## CdSiP2 chalcopyrite
RPBE results
remark: without LO-TO splitting
top optical phonon: 448 cm-1

## LiCu3TiS4 [P-43m]
rev-vdW-DF2 results
energy of formation: -0.88 eV/atom

## PbO-type FeTe
DFT (PBEsol) results
volume: 20.5 Å³/atom
experiment: FeTe (P63/mmc): volume 17.67 Å³/atom (diffraction)

## monoclinic CsSbSe2 [P2_1/c]
HSEsol results
energy of formation: -0.78 eV/atom

## wurtzite InN [P63mc]
rev-vdW-DF2 results
lattice constant a: 3.559 Å
lattice constant c: 5.760 Å
experiment: a = 3.545, c = 5.703 Å (wurtzite, 298 K)

## spinel HgCr2S4
rVV10 results
remark: without LO-TO splitting
top optical phonon: 366 cm-1

## Sr2ZnSn2OS6 [P-421m]
BEEF-vdW results
lattice constant a: 9.826 Å
lattice constant c: 6.464 Å
experiment: a = 9.664, c = 6.33 Å (tetragonal)

## tetragonal NaYTe4O10 [P4_2/nbc]
vdW-DF-cx results
volume: 16.7 Å³/atom
experiment: volume 16.82 Å³/atom (298 K, diffraction)

## CsCl-type ScIr
optB88-vdW results
net moment: 0.00 μB/atom

## cubic ZrB12 [Fm-3m]
PET-OMat, Reuss's bound at 300 K, on a structure that the potential relaxed and DFT didn't results
bulk modulus: 231 GPa
experiment: bulk modulus 234 GPa (from elastic constants measured at low temperature)

## theta-Fe4Al13 [C2/m]
r2SCAN meta-GGA results
spin moment of Fe: 1.00 μB

## C15 ZrFe2 [Fd-3m]
DFT (PBEsol) results
volume: 13.8 Å³/atom
experiment: volume 14.83 Å³/atom (diffraction)

## orthorhombic KNb3O8 [Cmcm]
r2SCAN0 results
remark: the highest of several in any direction
LO phonon at Γ: 1050 cm⁻¹

## zircon-type YAsO4 [I4_1/amd]
DFT (PBEsol) results
lattice constant a: 7.056 Å
lattice constant c: 6.277 Å
experiment: a = 7.039, c = 6.272 Å (chernovite, single crystal)

## chalcopyrite ZnSiP2
HSE06+D3 results
energy of formation: -0.38 eV/atom
experiment: formation enthalpy -123.9 kJ/mol

## AlAs, using the r²SCAN-relaxed structure
G0W0 from r2SCAN results
theoretical band gap: 2.45 eV
experiment: band gap 2.17 eV (300 K, indirect)

## NaYbS2 [R-3m]
optB88-vdW results
remark: in its own antiferromagnetic order
net moment: 0.00 μB/atom
experiment: saturation moment per atom 0.4 μB (in a saturating field, in the basal plane, high-field magnetization)

## 2D layered perovskite Cs3Sb2I9, after r2SCAN+rVV10 structural relaxation
TASK results
theoretical least direct gap: 2.00 eV

## NiB [Cmcm]
AM05 results
energy of formation: -0.32 eV/atom
experiment: formation enthalpy -46.4 kJ/mol (orthorhombic, 298 K)

## LiF
r2SCAN meta-GGA results
energy of formation: -3.18 eV/atom
experiment: formation enthalpy -146 kcal/mol (rock salt)

## tetragonal GdAg2 [I4/mmm]
PET-OMat (a learned potential that was trained on PBE), at its own relaxed structure and not DFT's results
volume: 22.3 Å³/atom
experiment: volume 21.84 Å³/atom (diffraction)

## trigonal CaZn2N2 [P-3m1]
BEEF-vdW results
volume: 12.8 Å³/atom

## triclinic BaPd(IO3)4 [P1]
HSE06+D3 results
lattice constant a: 5.677 Å
lattice constant b: 7.231 Å
lattice constant c: 7.967 Å
cell angle α: 105.39 degrees
cell angle β: 93.66 degrees
cell angle γ: 112.49 degrees

## trigonal Zn3In2S6 [P3m1]
optB86b-vdW results
energy of formation: -0.68 eV/atom

## KIO4 [I41/a]
r2SCAN+D4 results
volume: 16.8 Å³/atom
experiment: volume 17.49 Å³/atom (diffraction)

## orthorhombic GdScO3
DFT (PBEsol) results
lattice constant b: 7.900 Å
lattice constant c: 5.447 Å
experiment: a = 5.745, b = 7.931, c = 5.481 Å (orthorhombic perovskite, Pnma setting, powder X-ray diffraction, on the paper's own axes)

## hexagonal GdAgGe [P-62m]
vdW-DF2 results
lattice constant a: 7.542 Å
lattice constant c: 4.333 Å
experiment: a = 7.154, c = 4.237 Å (single crystal, single-crystal X-ray diffraction)

## LuCo3 [R-3m]
r2SCAN0 results
energy of formation: -0.17 eV/atom

## cubic CdS [F-43m]
B3LYP results
bulk modulus: 53 GPa
experiment: CdS (P63mc): bulk modulus 62 GPa

## O3-LiCoO2
PBE+U results
bulk modulus: 147 GPa
experiment: bulk modulus 149 GPa (powder, high-pressure X-ray diffraction)

## inverse spinel Fe2TiO4 [Imma]
optB86b-vdW results
bulk modulus: 171 GPa
experiment: Fe2TiO4 (spinel (low-pressure phase), Fd-3m): bulk modulus 144 GPa (powder, 300 K, equation-of-state fit to XRD volumes)

## orthorhombic KCN [Pmmn]
PBE+D3, Reuss's bound, as under hydrostatic pressure results
bulk modulus: 16 GPa
experiment: KCN (NaCl type, Fm-3m): bulk modulus 14.3 GPa